1. W2Ta2S5Se3 (space group Pm, No. 6): PBE+D3(BJ) mean distance d_avg of the 6 nearest atoms from the W site 2.464 Å
2. SnCdO2 (space group P4/nmm, No. 129): DFT (LDA) harmonic average of the effective mass of holes over crystal directions 0.642 m_e
3. AlGaCo2 (space group P4/mmm, No. 123): PET-MAD-S 1.6 (machine-learned potential) lowest optical-branch frequency at the BZ center (negative for an imaginary mode) 196.8 cm^-1
4. Sr2TiSnO6 (space group P4/mmm), at 8 GPa: PET-MAD-S 1.6 (machine-learned potential) volume 12 Å^3/atom
5. MoNb2HfN4 (space group Cm, No. 8): LAK average DOS within approximately ±0.2 eV of the Fermi level 0.253 states/eV per atom
6. Ge3Hf3N8 (space group P-6, No. 174), -1% biaxial strain in the (0001) plane: PET-OMat-S (machine-learned potential) total energy per atom referenced to zero strain 2.283 meV atom⁻¹, mean in-plane stress σ_∥ (positive = tensile) -2.452 GPa
7. bcc rubidium: PET-OMAD-S (machine-learned potential) volume 84 Å^3/atom [observed: volume = 88.56 Å³/atom (90 K, diffraction)]
8. NbWS4 (space group Cm), +1.2% biaxial strain in the (100) plane: PBE+D3(BJ) calculated bandgap energy 0.0 eV
9. InGa2BAs4 (space group Pm, No. 6), +2.4% biaxial strain in the (001) plane: DFT-r2SCAN total energy per atom referenced to zero strain 12.50 meV atom⁻¹, mean in-plane stress σ_∥ (positive = tensile) 3.688 GPa
10. SbB3N4 (space group Imm2), at 3 GPa: r²SCAN+SOC average DOS within approximately ±0.2 eV of the Fermi level 0.195 states/eV per atom
11. TiTa4VC4 (space group C2/m), +1% biaxial strain in the (001) plane: PET-OMat-S (machine-learned potential) volume 12 Å^3/atom
12. iron orthosilicate (space group I-42m, No. 121): DFT (LDA) (remark: not the ground state) ΔE_f -1.8 eV/atom [observed: Fe2SiO4 (fayalite, Pnma): formation enthalpy = -1479.9 kJ/mol, or -2.1912 eV/atom (298 K)]
13. NbBiLi2O6 (space group P4/m, No. 83): DFT-r2SCAN unit-cell parameter a 5.479 Å, cell parameter along the c axis 4.006 Å, density ρ 5.685 g/cm3, mean nearest-neighbour (NN) spacing 2.070 Å
14. Ga2AlAs3 (space group P63mc): PBEsol+D3(BJ) ΔE_f -0.3 eV/atom
15. BaSrRu2O6 (space group Amm2), -0.5% biaxial strain in the (010) plane: DFT (LDA) average DOS within approximately ±0.2 eV of the Fermi level 0.580 states/eV per atom
16. CdPbO2 (space group P4mm), at 1.5 GPa: HSE06@PBE calculated smallest direct gap 2.829 eV
17. wurtzite BP (space group P63mc), +3% uniaxial strain along [11-20]: GFN1-xTB (tight binding) (remark: without LO-TO splitting) highest Γ-point phonon frequency 778 cm^-1 [observed: unstrained BP (zinc blende, F-43m): highest zone-centre phonon = 794 cm⁻¹ (300 K, Raman scattering)]
18. TiHfSi (space group P63/mmc), +2.4% biaxial strain in the (0001) plane: DFT-PBEsol (remark: without LO-TO splitting) highest Γ-point phonon frequency 321 cm^-1
19. Ga4PAsSb2 (space group Pm, No. 6), +2.4% uniaxial strain along [100], other dimensions held: SevenNet-l3i5 (machine-learned potential) total energy per atom referenced to zero strain 3.445 meV atom⁻¹, uniaxial stress (+ tensile, − compressive) 1.774 GPa
20. Mo2SiGe3 (space group Pm), at 5 GPa: TPSS average DOS within approximately ±0.4 eV of the Fermi level 0.124 states/eV per atom
21. Al2CuAg (space group P-6m2, No. 187), -1% biaxial strain in the (0001) plane: EAM (force field) (remark: doubtful: it relaxed to a cell whose proportions differ from the given one's by over 8%; without LO-TO splitting) highest Γ-point phonon frequency 272 cm^-1
22. Zn3SSe2 (space group P3m1, No. 156), -0.5% uniaxial strain along [1-100]: PET-OMat-S+D3(BJ) (machine-learned potential) total energy per atom referenced to zero strain 0.122 meV atom⁻¹, uniaxial stress (+ tensile, − compressive) -0.383 GPa
23. Ti8Si5Ge3 (space group C2/m), -3% biaxial strain in the (100) plane: optB88-vdW volume 15 Å^3/atom
24. potassium trisulfide (space group Pnma, No. 62): PET-OMAD-S (machine-learned potential) Voigt–Reuss–Hill shear modulus 8.31 GPa, Young's modulus (Voigt–Reuss–Hill average) 21.56 GPa, Poisson's ratio ν_H in the Hill approximation 0.298, speed of sound (longitudinal, polycrystalline) 3.608 km s⁻¹, transverse wave speed c_T in a polycrystalline solid 1.936 km s⁻¹, Debye temperature (elastic) 216.9 K